{"formula": "cubic perovskite TaNaO₃", "xc": "PBE", "mean atomic volume [Å³/atom]": 12.6, "measured": "volume 12.15 Å³/atom (diffraction)"}
{"formula": "ordered Sn₀.₁₂₅Ge₀.₈₇₅S₀.₂₅Se₀.₇₅", "sg": "Pm, No. 6", "case": "-1.6% biaxial strain parallel to (001)", "xc": "rev-vdW-DF2", "computed band gap [eV]": 0.30}
{"formula": "PbCa₂F₆", "sg": "P3̄m1, No. 164", "xc": "PBEsol", "m_e* [m0]": 0.73}
{"formula": "In₆TeSSe₄", "case": "two-dimensional crystal, uniaxial strain of +0.8% in the sheet plane, transverse to the shortest primitive vector", "xc": "HSE06@PBE", "remark": "doubtful", "ionization energy [eV]": 6.24}
{"formula": "ordered Ba₀.₅Sr₀.₅GeO₃", "sg": "P4/mmm, No. 123", "xc": "PBE", "bulk modulus B [GPa]": 147}
{"formula": "WZrHfN₃", "sg": "P3m1, No. 156", "xc": "MACE-MPA-0 (machine-learned potential)", "remark": "without LO-TO splitting", "highest optical phonon frequency at Γ [1/cm]": 477}
{"formula": "MgGeN2", "sg": "R3m", "case": "-1.6% biaxial strain in the (0001) plane", "xc": "MACE-MPA-0+D3(BJ) (machine-learned potential)", "remark": "without LO-TO splitting", "highest optical phonon frequency at Γ [1/cm]": 818}
{"formula": "AgNbO3", "sg": "Cmcm", "case": "-0.5% uniaxial strain along [001]", "xc": "PET-OMAD-S (machine-learned potential)", "mean atomic volume [Å³/atom]": 11.9, "measured": "unstrained AgNbO3 (Pbcm): volume 12.15 Å³/atom (292 K, diffraction)"}
{"formula": "Sr₂K₅As₃", "sg": "I4/mmm, No. 139", "xc": "MACE-MPA-0 (machine-learned potential)", "G_H [GPa]": 10.59, "Hill Young's modulus E_H [GPa]": 26.59, "C11 [GPa]": 32.37, "C12 [GPa]": 17.17, "C13 [GPa]": 9.11, "C33 [GPa]": 29.31}
{"formula": "WTaC₂", "sg": "P3̄m1, No. 164", "xc": "r²SCAN", "E_f [eV per atom]": -0.13}
{"formula": "InAl5As6", "sg": "P3m1", "xc": "AM05", "mean atomic volume [Å³/atom]": 24.2}
{"formula": "LuCsS₂O₈", "sg": "C2/m, No. 12", "case": "+1% biaxial strain parallel to (100)", "xc": "PBE+D3(BJ)", "remark": "doubtful", "directional harmonic mean hole mass ⟨1/m_h*⟩⁻¹ [m0]": 4.029}
{"formula": "Ag2SnWO6", "sg": "R-3", "xc": "r²SCAN", "density [g/cc]": 8.464, "⟨d_NN⟩ [Å]": 2.034, "a [Å]": 5.517, "unit cell dimension c [Å]": 13.71, "mean first-shell distance at the Ag site [Å]": 2.521}
{"formula": "K5AgSe3", "sg": "P-62m", "xc": "PBEsol", "remark": "doubtful", "directional harmonic mean hole mass ⟨1/m_h*⟩⁻¹ [m0]": 4.178}
{"formula": "SrAs₂O₆", "sg": "P3̄1m, No. 162", "xc": "LDA", "a [Å]": 4.867, "unit cell dimension c [Å]": 5.362, "density [g/cc]": 5.034, "⟨d_NN⟩ [Å]": 1.912, "min. Sr–1NN distance [Å]": 2.479, "maximum distance from Sr to its first-shell neighbors [Å]": 2.479, "measured": "a = 4.85, c = 5.41 Å (PbSb2O6 type)"}
{"formula": "Mn₂K₂RbF₇", "sg": "I4/mmm, No. 139", "case": "+1.5% biaxial strain in (001), no Poisson relaxation", "xc": "r²SCAN", "remark": "not the ground state; without LO-TO splitting", "highest optical phonon frequency at Γ [1/cm]": 407}
{"formula": "Na₂K₂GeSe₄", "sg": "Fddd, No. 70", "xc": "PBE", "⟨ε_∞⟩": 4.462, "mean long-wavelength refractive index": 2.112}
{"formula": "TeSe₃", "sg": "P4/mmm, No. 123", "case": "+1.6% axial strain along [001] at fixed cross-section", "xc": "LDA", "wavenumber of the lowest-lying optical phonon at the Brillouin zone centre (negative if imaginary) [1/cm]": 62.63}
{"formula": "SnH4", "sg": "Pban", "xc": "PBE+D3(BJ)", "density [g/cc]": 2.559, "⟨d_NN⟩ [Å]": 1.720, "mean first-shell distance at the H site [Å]": 2.080}
{"formula": "VTa₃O₁₀", "sg": "Pm, No. 6", "xc": "PET-MAD-S 1.6 (machine-learned potential)", "remark": "without LO-TO splitting", "highest optical phonon frequency at Γ [1/cm]": 982}
{"formula": "ordered Hf₀.₅Ti₀.₅N", "sg": "C2/m, No. 12", "case": "+1.6% biaxial strain parallel to (001)", "xc": "r²SCAN", "computed band gap [eV]": 0.00}
{"formula": "ordered PtS₀.₅Se₀.₅", "sg": "P6̄m2, No. 187", "xc": "MACE-MPA-0 (machine-learned potential)", "E_f [eV per atom]": 0.07}
{"formula": "HfS₂", "case": "two-dimensional crystal, uniaxial strain of +1% parallel to the shortest primitive vector", "xc": "RPBE", "E_strained − E_unstrained [meV/atom]": 0.667, "in-plane uniaxial stress (+ tensile, − compressive) [N/m]": 0.732}
{"formula": "Co₄GeBi", "sg": "P6̄m2, No. 187", "xc": "LDA", "net magnetic moment μ [μ_B/atom]": 0.20}